r2SCAN+D4 gives rock-salt indium phosphide [Fm-3m] a mean density of states in a window of roughly ±0.4 eV centred on EF of 0.485 states/eV per atom.

HSE06 hybrid DFT gives Mn8B3C [P422] a mean density of states in a window of roughly ±0.4 eV centred on EF of 0.593 states/eV per atom.

r2SCAN meta-GGA gives WS2 (tungsten disulfide) [R-3m] a mean density of states in a window of roughly ±0.4 eV centred on EF of 0.392 states/eV per atom.

HSE03 predicts that LaScMo10 [I4/mmm] has a mean density of states in a window of roughly ±0.4 eV centred on EF of 0.626 states/eV per atom.

DFT-LDA predicts that YMgB4 [P6/mmm] (2/2 superlattice) has a mean density of states in a window of roughly ±0.4 eV centred on EF of 0.312 states/eV per atom.

BEEF-vdW gives HfNb2Mo [Cmmm] a mean density of states in a window of roughly ±0.4 eV centred on EF of 1.209 states/eV per atom.

HSE12s predicts that Hf2ZrN [C2] has a mean density of states in a window of roughly ±0.4 eV centred on EF of 0.342 states/eV per atom and an energy of mixing ΔE_mix (reference states: Hf3N and Zr3N, both in space group P6322) of -0.815 meV per atom.

DFT-LDA predicts that ReO3 (rhenium trioxide) [P4/mmm] has a mean density of states in a window of roughly ±0.4 eV centred on EF of 0.206 states/eV per atom and an energy per atom referenced to the Pm-3m structure of -3.40 meV per atom.

v2-sregTM predicts that CoRu2Cu [P4/mmm] has a mean density of states in a window of roughly ±0.4 eV centred on EF of 1.227 states/eV per atom, a near-EF spin polarization of -10.09 % and a maximum local spin moment of 0.902 μ_B.

HSE06 hybrid DFT predicts that V3InC2 [P63/mmc] has a mean density of states in a window of roughly ±0.4 eV centred on EF of 0.425 states/eV per atom, a G_VRH of 141.2 GPa, an E_VRH of 345.6 GPa, an elastic stiffness constant C11 of 418.9 GPa, an elastic stiffness constant C12 of 106.9 GPa and an elastic stiffness constant C13 of 117.3 GPa.

r2SCAN+D3(BJ) predicts that Ta2AgCl12 [P-1] has a mean density of states in a window of roughly ±0.4 eV centred on EF of 0.204 states/eV per atom.

rev-vdW-DF2 gives TiRh2 [P2/m] a mean density of states in a window of roughly ±0.4 eV centred on EF of 0.709 states/eV per atom.

r2SCAN+rVV10 predicts that TaW2B6 [R-3m] has a mean density of states in a window of roughly ±0.4 eV centred on EF of 0.306 states/eV per atom.

DFT-LDA predicts that Zr2STe2Se [Cm] has a mean density of states in a window of roughly ±0.4 eV centred on EF of 0.202 states/eV per atom.

r2SCAN+D3(BJ) gives N2Te3O [Cc] a mean density of states in a window of roughly ±0.4 eV centred on EF of 0.221 states/eV per atom.

DFT-LDA gives Ti3Mo2Al [P4/mmm] a mean density of states in a window of roughly ±0.4 eV centred on EF of 1.037 states/eV per atom.

GGA-PBEsol gives Ti4NbMo3N4 [I4mm] a mean density of states in a window of roughly ±0.4 eV centred on EF of 0.555 states/eV per atom, a G_VRH of 108.3 GPa, an E_VRH of 283.9 GPa, a maximum phonon frequency at Γ (simulation cell) of 658.1 cm⁻¹, a Poisson's ratio (Voigt–Reuss–Hill average) of 0.310 and a longitudinal sound speed in the polycrystalline material of 7.323 km s⁻¹.

SOGGA predicts that ScTiFe4 [F-43m] (remark: doubtful) has a mean density of states in a window of roughly ±0.4 eV centred on EF of 0.904 states/eV per atom, a near-EF spin polarization of -3.07 % and a maximum local spin moment of 1.647 μ_B.

BEEF-vdW gives CaYbCo4Ge4 [Cmmm] a mean density of states in a window of roughly ±0.4 eV centred on EF of 0.583 states/eV per atom.

vdW-DF-C09 predicts that NbCo2Si2 [I4/mmm] has a mean density of states in a window of roughly ±0.4 eV centred on EF of 0.605 states/eV per atom.

AM05+SOC gives Al2Co3RhNi2 [Fmmm] a mean density of states in a window of roughly ±0.4 eV centred on EF of 1.257 states/eV per atom, a maximum local spin moment of 1.388 μ_B and a largest single-atom μ_orb (magnitude) of 0.087 μ_B.

HSE06 hybrid DFT predicts that Sn7Ge [I-42m] has a mean density of states in a window of roughly ±0.4 eV centred on EF of 0.413 states/eV per atom, a maximum phonon frequency at Γ (simulation cell) of 148.6 cm⁻¹ and a mixing enthalpy (reference states: Sn and Ge, both in space group I41/amd) of 13.00 meV per atom.

HSE06 hybrid DFT predicts that Ti2CoAl2 [P-1] has a mean density of states in a window of roughly ±0.4 eV centred on EF of 0.468 states/eV per atom.

HSE06 hybrid DFT predicts that Rh2PdAuNi4Ge4 [I4mm] has a mean density of states in a window of roughly ±0.4 eV centred on EF of 0.181 states/eV per atom.

rev-vdW-DF2+SOC gives theta-manganese mononitride (+2.4% equibiaxial strain in (001)) a mean density of states in a window of roughly ±0.4 eV centred on EF of 0.456 states/eV per atom, a maximum local spin moment of 3.197 μ_B and a largest single-atom μ_orb (magnitude) of 0.004 μ_B. Measurements on unstrained MnN (theta-MnN, tetragonally distorted NaCl type, I4/mmm) find an ordered moment of 3.3 μB (for Mn, 300 K, neutron powder diffraction).

optB88-vdW predicts that Y2FeNi [P4/mmm] has a mean density of states in a window of roughly ±0.4 eV centred on EF of 1.127 states/eV per atom, a near-EF spin polarization of -45.22 % and a maximum local spin moment of 2.020 μ_B.

GGA-PBEsol predicts that MgCdSc8Zr2 [I4/mmm] has a mean density of states in a window of roughly ±0.4 eV centred on EF of 1.400 states/eV per atom, a G_VRH of 33.91 GPa, an E_VRH of 86.35 GPa, a maximum phonon frequency at Γ (simulation cell) of 259.5 cm⁻¹, an energy of mixing ΔE_mix (reference states: MgSc4Zr and CdSc4Zr, both in space group P4/mmm) of -4.360 meV per atom and a Poisson's ratio (Voigt–Reuss–Hill average) of 0.273.

DFT-LDA predicts that W2TiMoTe8 [Pmm2] has a mean density of states in a window of roughly ±0.4 eV centred on EF of 0.479 states/eV per atom.

GGA-PBEsol gives paramontroseite VO2 [Pnma] (-2% biaxial strain in the (001) plane) a mean density of states in a window of roughly ±0.4 eV centred on EF of 0.482 states/eV per atom, a near-EF spin polarization of 80.56 %, a maximum local spin moment of 0.826 μ_B, an E_strained − E_unstrained of 5.658 meV per atom and a mean biaxial stress (tension positive) of -4.550 GPa.

DFT-LDA predicts that CrS2 [Pa-3] has a mean density of states in a window of roughly ±0.4 eV centred on EF of 0.355 states/eV per atom, a near-EF spin polarization of -56.40 % and a maximum local spin moment of 2.209 μ_B.

GGA-PBEsol gives Cd2Cu5O7 [R3m] a mean density of states in a window of roughly ±0.4 eV centred on EF of 0.865 states/eV per atom.

GGA-PBEsol predicts that Ti2NbV2Fe [C2/m] has a mean density of states in a window of roughly ±0.4 eV centred on EF of 0.990 states/eV per atom, a G_VRH of 61.15 GPa, an E_VRH of 164.5 GPa, a maximum phonon frequency at Γ (simulation cell) of 387.2 cm⁻¹, an energy of mixing ΔE_mix (reference states: Ti2V3Fe and Ti2Nb3Fe, both in space group R-3m) of 23.92 meV per atom and a Poisson's ratio (Voigt–Reuss–Hill average) of 0.345.